Calculated properties

Task: estimate the GAM result for tetragonal Ru$_2$PtCuAl$_2$ (space group P4/mmm) (remark: doubtful: it includes the strain energy of another functional's geometry).
Answer: formation energy -0.4 eV per atom

Task: estimate the SCAN+rVV10 result for Co$_2$N$_2$Sr(100) surface (space group No. 140) (12.0 Å thick).
Answer: work function 3.4 eV

Task: estimate the LDA (VWN) result for Sn incorporated on the vanadium sublattice (Sn$_{\mathrm{V}}$) in Mo$_6$TiV (space group No. 123) (1 out of 4).
Answer: density of states within about 0.4 eV of the Fermi level 0.739 states/eV per atom

Measurements on SbTi3 (Pm-3n) find a volume of 17.76 Å³/atom (diffraction).
Q: What does DFT-PBEsol give for SbTi$_3$ (space group No. 221)?
A: The volume is 17 Å³ per atom.